Q: What does PBE give for Heusler CeCu₂In?
A: The volume is 19.3 Å³ per atom.
In experiments on it, the volume is 19.57 Å³/atom (diffraction).

Task: estimate the r2SCAN result for AlB2-type molybdenum diboride.
Answer: volume 8.7 Å³ per atom
When it is measured, the volume is 8.14 Å³/atom (diffraction).

Q: What does PBE give for C14 HfMn₂?
A: The volume is 14.1 Å³ per atom.
Experimentally, it has a volume of 14.79 Å³/atom (diffraction).

Task: estimate the r2SCAN result for M'-lutetium orthotantalate.
Answer: volume 11.9 Å³ per atom
Measurements on LuTaO4 (P2/c) find a volume of 11.92 Å³/atom (diffraction).

Q: What does PBE give for V₃O₂N₂H [P6̄m2, hexagonal]?
A: The volume is 8.3 Å³ per atom.

Q: What does PBE give for Eu₃Ge₅ [Cmcm, orthorhombic]?
A: The volume is 23.3 Å³ per atom.

Q: What does r2SCAN+rVV10 give for Tl₂HgBe₂F₈ [P3̄, trigonal] (NSP calculation)?
A: The volume is 16.5 Å³ per atom.

Task: estimate the r2SCAN+rVV10 result for Na₃CuF₄ [C2, monoclinic].
Answer: volume 12.6 Å³ per atom

Q: What does r2SCAN+rVV10 give for BrCl [Cmcm] (no spin)?
A: The volume is 28.1 Å³ per atom.

Task: estimate the r2SCAN+U result for Rb₃Co₂O₅ [Cm, monoclinic].
Answer: volume 17.9 Å³ per atom

Q: What does r2SCAN give for LiMnF₄ [C2/m, monoclinic]?
A: The volume is 10.8 Å³ per atom.

Q: What does r2SCAN+rVV10 give for CsFeCl4 [I41/a]?
A: The volume is 33.0 Å³ per atom.
When CsFeCl4 (Pnma) is measured, the volume is 32.85 Å³/atom (diffraction).

Task: estimate the r2SCAN+U result for Ca2FeSbO6 [P21/m].
Answer: volume 11.7 Å³ per atom

Q: What does r2SCAN+rVV10 give for CsHg₄Cl₅ [Cm, monoclinic]?
A: The volume is 31.2 Å³ per atom.

Task: estimate the r2SCAN result for lead aluminate (PbAl₂O₄) [Ama2, orthorhombic].
Answer: volume 14.2 Å³ per atom
Measurements on PbAl2O4 (Ama2) find a volume of 14.14 Å³/atom (diffraction).

Task: estimate the r2SCAN result for Eu₂RuH₆ [Fm3̄m, cubic].
Answer: volume 11.6 Å³ per atom